We ran MACE-MPA-0 (machine-learned potential) on Sr2HfZrO6 in Pmm2, #25 (remark: without LO-TO splitting) and found that its maximum zone-center phonon frequency (no LO-TO splitting) is 780 1/cm. When Mg2CuCd in Fm-3m, #225 is calculated with GGA-PBEsol, the average volume per atom is 17.6 Å³ per atom. When CdZnS2 in Ima2 is calculated with GGA-PBE, the ρ is 4.362 g cm⁻³, the average nearest-neighbor distance ⟨d_NN⟩ is 2.412 angstrom, the a is 8.043 angstrom, the lattice parameter b is 8.072 angstrom and the unit cell dimension c is 11.35 angstrom. We ran SevenNet-l3i5 (machine-learned potential) on Pb2GeS3 in P-3m1, #164 (biaxially strained by -1.2% in the (0001) plane) and found that its strain energy per atom is 1.764 meV atom⁻¹ and its average in-plane stress (tensile positive) is -0.952 GPa. We ran PET-OMAD-S (machine-learned potential) on cubic CsPbBr3 in Pm-3m, #221 and found that its polycrystalline shear modulus in the Voigt-Reuss-Hill approximation is 7.40 GPa, its polycrystalline Young's modulus (Hill) is 19.76 GPa, its C11 is 50.43 GPa, its C12 is 4.90 GPa, its C44 is 2.65 GPa and its Poisson's ratio (Hill) is 0.336. As measured, it has a C44 of 2.45 GPa (at 420 K, by inelastic neutron scattering, on a single crystal). As measured, CsPbBr3 (Pnma) has a Young's modulus of 15.8 GPa. When InAl2N3 in Immm, #71 (cell parameters taken from GaAl2N3) is calculated with GGA-PBE (remark: without LO-TO splitting), the maximum zone-center phonon frequency (no LO-TO splitting) is 828 1/cm. When ZrSi5N8 in Pm, #6 is calculated with GFN1-xTB (tight binding) (remark: doubtful), the conduction-band effective mass is 4.71 mₑ. When Li6NBr3 in I4/m, #87 (input geometry with Cm symmetry) is calculated with GGA-PBE, the ρ is 2.724 g cm⁻³, the average nearest-neighbor distance ⟨d_NN⟩ is 2.148 angstrom, the a is 6.354 angstrom, the unit cell dimension c is 8.919 angstrom and the minimum pair distance r_min around Li sites is 1.904 angstrom. When W2MoReS8 in P3m1, #156 (at a pressure of 8 GPa) is calculated with GFN1-xTB (tight binding), the average volume per atom is 15.6 Å³ per atom. We ran GGA-PBE on Dy3FeGaS7 in P63, #173 and found that its formation energy is -1.76 eV per atom. When AuVO4 in C2/c, #15 is calculated with r²SCAN, the magnetization M is 0.00 μ_B/atom. We ran PET-MAD-S 1.6 (machine-learned potential) on Sn3Ge3N8 in R3 and found that its formation energy is 0.11 eV per atom.